Q: What does DFT-PBEsol give for ZrNiSi2 (Pmn21)?
A: The formation enthalpy is -0.73 eV per atom.

Task: estimate the DFT-PBEsol result for orthorhombic KSbCrO3 (No. 44).
Answer: average volume per atom 14.6 Å³ per atom

Q: What does DFT-r2SCAN give for WRe<sub>3</sub>O<sub>12</sub> (Pmm2, #25) (+1.6% uniaxial deformation along [100], cell otherwise fixed)?
A: The calculated band gap is 0.00 eV.

Q: What does DFT-PBE give for bcc Fe (Im-3m)?
A: The lattice parameter a is 2.832 Å, the calculated density is 8.162 g/cm3 and the mean NN distance is 2.453 Å.
In the lab, it shows a = 2.87 Å (298 K) and a density of 7.9 g/cm³ (α bcc).

Task: estimate the DFT-PBE result for β-K<sub>2</sub>Hg<sub>3</sub>Ge<sub>2</sub>S<sub>8</sub> (+3% uniaxial deformation along [100], cell otherwise fixed).
Answer: calculated band gap 1.58 eV
Experiment gives unstrained K2Hg3Ge2S8 (C2) a band gap of 2.7 eV.

Q: What does GFN1-xTB (tight binding) give for AlB3N4 (Imm2) (at 2 GPa) (remark: doubtful: it relaxed to a cell whose proportions differ from the given one's by over 8%)?
A: The average volume per atom is 10.3 Å³ per atom.

Task: estimate the PBE+D2 result for ZrV2H4 (I41/a) (remark: doubtful: it includes the strain energy of another functional's geometry).
Answer: formation enthalpy -0.43 eV per atom

Task: estimate the DFT-PBEsol result for CsGeI3 (R3m) (+1% biaxial strain in the (11-20) plane, other dimensions held) (remark: doubtful).
Answer: ΔE vs. the undeformed cell 0.793 meV/atom

Task: estimate the HSEsol result for InGa<sub>3</sub>AlAs<sub>5</sub> (C2, #5) (C2 configuration, 50% heteroatomic pairs) (remark: doubtful: it includes the strain energy of another functional's geometry).
Answer: total energy minus that of the Imm2 configuration in which 40% of pairs are unlike -1.077 meV/atom

Q: What does DFT-PBEsol give for antiperovskite Ca<sub>3</sub>NBi (Pm-3m, #221)?
A: The elastic constant C<sub>44</sub> is 51.31 GPa, the Hill-averaged Poisson ratio is 0.165, the longitudinal wave speed c<sub>L</sub> in a polycrystal is 5.039 km/s, the S-wave velocity of the polycrystalline material is 3.191 km/s and the Debye temperature derived from elastic moduli is 368.5 K.

Task: estimate the DFT-PBE result for IrPt<sub>4</sub>Al<sub>7</sub> (P2/m, #10) (at p = 4 GPa).
Answer: longest Pt bond length in the first coordination shell 2.986 Å and volumetric strain -2.858 %

Q: What does SevenNet-l3i5 (machine-learned potential) give for alpha-NaAlO2 (R-3m)?
A: The G<sub>H</sub> is 87.17 GPa, the Young's modulus E in the Hill approximation is 216.8 GPa, the elastic constant C<sub>11</sub> is 303.9 GPa, the elastic constant C<sub>12</sub> is 104.5 GPa, the elastic constant C<sub>13</sub> is 47.10 GPa and the elastic constant C<sub>33</sub> is 274.6 GPa.

Task: estimate the MACE-MPA-0 (machine-learned potential) result for LaScB<sub>2</sub>Te<sub>6</sub> (R-3, #148) (remark: doubtful: it relaxed to a cell whose proportions differ from the given one's by over 8%).
Answer: bulk modulus B<sub>0</sub> 24 GPa

Q: What does DFT (LDA) give for Ba<sub>2</sub>RuTaO<sub>6</sub> (P4/mmm, #123)?
A: The magnetic moment is 0.06 Bohr magnetons per atom.

Q: What does DFT-PBE give for Si<sub>3</sub>P<sub>4</sub> (I-43d, #220)?
A: The average volume per atom is 18.9 Å³ per atom.

Q: What does DFT-PBE give for Ti<sub>3</sub>CN<sub>2</sub> (P-3m1, #164) ((0001) plane strained biaxially by +1%)?
A: The lattice strain Δd/d<sub>0</sub> of the (0001) planes is -0.566 %.